First-principles data

| Crystal | Space group | Case | Method | Remark | Result | experimental value |
|---|---|---|---|---|---|---|
| BaSi2 | P4332 | -1.2% biaxial strain in the (001) plane | LAK | - | calculated minimum direct band gap 0.350 eV | BaSi2 (Pnma): smallest direct gap = 1.39 eV (film, 500 nm, 295 K, direct absorption edge from photocurrent spectrum) |
| TiMoSiC₃ | P3m1 | - | DFT-r2SCAN | - | mean atomic volume 12 Å3/atom | - |
| Pd₃Cr | I4/mmm | at 5 GPa | DFT-r2SCAN | - | DOS near E_F (about ±0.2 eV) 1.195 states/eV per atom; spin polarization near the Fermi level 67.62 %; largest on-site spin moment 3.463 μ_B | - |
| AlSe₂ | Pa3̄ | - | PBEsol+D3(BJ) | doubtful: it includes the strain energy of another functional's geometry | energy per atom referenced to the P1 structure -8.76 meV/atom | - |
| AlCdZr₂ | P4/mmm | - | SevenNet-l3i5 (machine-learned potential) | - | C44 46.70 GPa; Poisson's ratio from the Hill-averaged bulk and shear moduli 0.344; polycrystalline P-wave velocity 4.516 km/s; v_t (polycrystal) 2.202 km/s; Debye temperature derived from elastic moduli 269.1 K | - |
| PICl₆ | P4̄2₁m | at 8 GPa | DD-RSH-CAM | - | absorption edge at α = 10 μm⁻¹ 5.030 eV; reflectivity R(λ = 589 nm) 12.28 %; optical constant n at 589 nm 2.079; extinction coefficient k at 589 nm 0.000; optical constant n at 193 nm 3.688; extinction coefficient k at 193 nm 1.129 | - |
| AlLaO₃ | Imma | on the lattice of LaVO3 | DFT-HSE06 | - | calculated band gap E_g 5.3 eV | unstrained AlLaO3 (perovskite): band gap = 5.6 eV (d-state bandgap) |
| AuAgK₈Br₆ | Immm | - | DFT-r2SCAN | doubtful | directional harmonic mean hole mass ⟨1/m_h*⟩⁻¹ 1.801 m₀ | - |
| InNi₃ | P6₃/mmc | at 12 GPa | HSE12s | - | DOS near E_F (about ±0.2 eV) 0.284 states/eV per atom; spin polarization near the Fermi level -34.92 %; largest on-site spin moment 0.787 μ_B | - |
| Ni₃V₂ | Cmcm | - | DFT-PBEsol | - | mean atomic volume 11 Å3/atom | - |
| La₂Te₂S | R3̄m | -1.5% biaxial strain in the (0001) plane | rev-vdW-DF2 | - | calculated band gap E_g 0.8 eV | - |
| HgCdS₂ | P4/mmm | - | DFT-r2SCAN | - | K_0 80 GPa | - |